Simulation summary

TlCuThSe3 (Cmcm), Nb on Th's site, in the growth that favours it most by r²SCAN+rVV10 with HSE06 band edges → formation energy with Fermi level at valence band top (charge +1) 0.12 eV, formation energy with Fermi level at valence band top (charge 0) 1.02 eV, formation energy with Fermi level at valence band top (charge -1) 2.29 eV, formation energy with Fermi level at valence band top (charge -2) 4.19 eV, formation energy with Fermi level at valence band top (charge -3) 6.76 eV
(110)-oriented Zn₂Ti₃O₈ surface (C2/m), top layer O, then O and Zn, from the bulk band edges by r2SCAN → electron affinity 4.22 eV
Sr2TaMoO6 (I4/m), (001) surface, ending in Sr2O2 over TaMoO4, from the bulk band edges by r²SCAN+U → ionization potential 2.54 eV
(100)-oriented Sr₂PdIrO₆ surface (C2/m), top layer Sr, then O, from the bulk band edges by HSE06 (remark: The ionisation energy lies outside the usual range, so it may be wrong) → electron affinity 0.63 eV
(211)-oriented type-I clathrate Ba₄Si₂₃ surface, top layer Si, then Ba₂Si₃ by r2SCAN → work function 3.16 eV
AgGeSbO₅ (C2/c), V_Ge center by r²SCAN with HSE06 band edges → unpaired electrons (charge -1) 3, unpaired electrons (charge -2) 2
MgCd₃Te₄ (P4̄3m), Nd_Cd center by HSE06 (remark: 4f levels left out) → transition level above valence band (+1/0) 1.98 eV, transition level below conduction band (+1/0) 0.02 eV
okayamalite (Ca₂SiB₂O₇), F_O center, on the 4e position, fractional coordinates 0.36, 0.86, 0.75 by r²SCAN with HSE06 band edges → emission width at 300 K (hole capture at charge -1) 1.14 eV
orthorhombic BaGe₂, Sb_Ge center, growth environment most conducive to this defect, lattice site 4c (0.42, 0.25, 0.59) by r²SCAN with HSE06 band edges → formation energy with Fermi level at valence band top (charge +1) 0.01 eV, formation energy with Fermi level at valence band top (charge 0) 0.94 eV
CuHg2InS4 (Pmn21), N on S's site, site 2a at 0 0.16 0.65, in the growth that favours it most by r²SCAN with HSE06 band edges → formation energy with Fermi level at valence band top (charge +1) 4.76 eV, formation energy with Fermi level at valence band top (charge 0) 4.02 eV, formation energy with Fermi level at valence band top (charge -1) 4.05 eV
lithium niobate-type MgTiO₃, Cl_O center by r²SCAN with HSE06 band edges (remark: further charges may be stable) → emission width at 300 K (hole capture at charge 0) 0.63 eV
ZnNiTe (R3m) by r²SCAN+rVV10 → calculated layer band gap 0.00 eV
(311)-oriented half-Heusler TaCoSn surface, top layer half a layer of Sn, then Ta, from the bulk band edges by r2SCAN → ionization potential 4.99 eV
Hf3Al3C5 (P63/mmc), (0001) surface, ending in Al over C by r2SCAN → work function 2.92 eV
(001)-oriented La₂Pt₃Al₄Si₂ surface (Cmmm), top layer La₂PtAl₂, then Pt₂Al₂Si₂ by r2SCAN → work function 3.33 eV
zinc-blende ZnSe, migration of the C interstitial, 2+ charge state by r2SCAN (remark: this method missed its lab check) → migration barrier (in all three dimensions) 0.63 eV
La4Zr3O12 (P1), O vacancy, site 1a at 0.66 0.49 0.18 by r²SCAN with HSE06 band edges → emission width at 300 K (hole capture at charge +1) 0.62 eV
huntite-type NdGa₃(BO₃)₄, Hᵢ center by r²SCAN with HSE06 band edges (remark: 4f levels left out) → transition level above valence band (+1/-1) 4.18 eV, transition level below conduction band (+1/-1) 2.46 eV
InTaₓNb₁₋ₓO₄ (x = 0.1) (P2/c), random substitutional alloy by r2SCAN → energy of formation -2.52 eV per atom
In₂Se₅ (Cc) by r²SCAN+rVV10 → volume 27.7 Å³ per atom
(100)-oriented Ca₄AsNSe surface (I4mm), top layer Ca₄AsNSe, then Ca₄AsNSe, from the bulk band edges by r2SCAN → electron affinity 2.14 eV
Sr₂MgSb₂ (Cmc2₁), Srᵢ center, at the defect's most favorable μ limit by r²SCAN+rVV10 with HSE06 band edges → formation energy with Fermi level in mid gap 0.73 eV
garnet Y₃Al₅O₁₂, migration of the Ge interstitial, 2+ charge state by HSE06 → migration barrier (along [1 1 -1]) 0.91 eV
VRhO3 (R-3c), random alloy by r²SCAN+U → volume 10.3 Å³ per atom
(100)-oriented AgSnF₅ surface (C2/c), top layer F, then F and AgSnF, from the bulk band edges by HSE06 → electron affinity 5.64 eV
K₃(CO₃)F (R3̄c), Hᵢ center by r²SCAN with HSE06 band edges → transition level above valence band (+1/-1) 3.27 eV, transition level below conduction band (+1/-1) 2.61 eV
Sc₁₁Nb₃O₂₄ (P1), V_Sc center, lattice site 1a (0.02 0.8 0.68), growth environment most favourable for its incorporation by r²SCAN with HSE06 band edges → formation energy with Fermi level in mid gap 2.43 eV
zircon-type HfSiO₄, Si_Hf–V_Hf pair by HSE06 (remark: Si_Hf–v_Hf(-4) may not be converged) → net spin moment (charge -4) 0 μB
Mg₂PN₃ (Cmc2₁) by r2SCAN → volume 10.8 Å³ per atom [expt.: volume 10.87 Å³/atom (diffraction)]
kermesite (Sb₂OS₂) (P1̄), F_S center, 2i site, fractional coordinates 0.49, 0.21, 0.81, growth regime where this defect forms most readily by r²SCAN+rVV10 with HSE06 band edges → formation energy with Fermi level at valence band top (charge +1) -0.94 eV, formation energy with Fermi level at valence band top (charge -1) 2.52 eV
(010)-oriented InTeS surface (P2₁/c), top layer half a layer of S, then InTe by r²SCAN+rVV10 → surface energy 0.71 J/m²
(0001)-oriented GaSiSe surface (R3̄m), top layer Se, then Ga by r²SCAN+rVV10 → calculated gap at face 1.15 eV